Simulation summary

DFT-r2SCAN predicts that Al3CuNiPdZr3 [P-6] ((11-20)-plane biaxial strain: +1.5%) has a calculated band gap of 0.00 eV.

DFT-PBEsol predicts that Mg4P2BrCl [I-4] has a calculated band gap of 1.69 eV.

DFT-HSE06 gives Zn4FeSc2Ge2 [I4/mmm] (ISPIN = 1) a calculated band gap of 0.00 eV.

DFT-HSE06 gives CaNi2Pd2Ga6 [Amm2] a calculated band gap of 0.00 eV.

MS2 predicts that Cu6TaVTe8 [P-4m2] (+3% biaxial strain in the (110) plane) has a calculated band gap of 0.82 eV.

HLE17 gives P3Cl14Br [I4/m] a calculated band gap of 1.48 eV.

BEEF-vdW predicts that GaIn3PAs3 [Cm] ((001)-plane biaxial strain: -2%) has a calculated band gap of 0.00 eV.

r2SCAN+rVV10 predicts that Pt3NiO8 [P-3m1] ((0001)-plane biaxial strain: +1.5%) has a calculated band gap of 0.77 eV.

TASK gives CSe2 [P42/mnm] (started as P41212) a calculated band gap of 3.29 eV.

DFT-HSE06 gives Ir2FeMg [Fm-3m] a calculated band gap of 0.00 eV.

LAK gives AgScSr2O6 [Fm-3m] a calculated band gap of 0.87 eV.

OFR2 predicts that foordite (Nb2SnO6) ((001)-plane biaxial strain: +1.5%) has a calculated band gap of 1.86 eV. As measured, unstrained Nb2SnO6 (C2/c) has a band gap of 2.3 eV.